Simulation summary

crystal; symmetry; method; remark; result; measured
tetragonal SrAm2Ti2O7; I4/mmm, #139; HSE; -; calculated minimum vertical gap between the valence and conduction bands 0.74 eV; -
Ge2S3Br2; P-1; HSE; -; "calculated minimum vertical gap between the valence and conduction bands 3.67 eV; calculated Eg^SOC 3.60 eV"; -
Ag2Cu2F5; Imma; r²SCAN+U; -; calculated minimum vertical gap between the valence and conduction bands 0.80 eV; -
monoclinic Rb3BaPu2O9; Cm, #8; r²SCAN; -; "calculated minimum vertical gap between the valence and conduction bands 0.82 eV; calculated Eg^SOC 0.57 eV"; -
triclinic C24H20Mn3N10O10; P-1, #2; HSE; -; calculated minimum vertical gap between the valence and conduction bands 2.97 eV; -
RuHCl6; C2/m; HSE; -; calculated minimum vertical gap between the valence and conduction bands 1.59 eV; -
double perovskite Ba2DySbO6; -; HSE; 4f levels left out; "calculated minimum vertical gap between the valence and conduction bands 5.64 eV; calculated Eg^SOC 5.63 eV; calculated direct gap Eg,dir with spin-orbit coupling included 5.63 eV"; band gap 4.52 eV (UV-Vis reflectance)
orthorhombic Ca5Ge2Te2; Cmce, #64; r²SCAN+rVV10; -; "calculated minimum vertical gap between the valence and conduction bands 1.31 eV; calculated Eg^SOC 1.25 eV"; -
tetragonal Pr2Be2SiO7; P-421m, #113; HSE; 4f levels left out; calculated minimum vertical gap between the valence and conduction bands 6.60 eV; -
trigonal RbAgRuF6; P312, #149; r²SCAN; -; calculated minimum vertical gap between the valence and conduction bands 0.58 eV; -
pyrochlore yttrium ruthenate; -; HSE; -; calculated minimum vertical gap between the valence and conduction bands 1.79 eV; -
Ga2SiF6; Pnnm; HSE; -; "calculated minimum vertical gap between the valence and conduction bands 5.07 eV; calculated Eg^SOC 4.94 eV"; -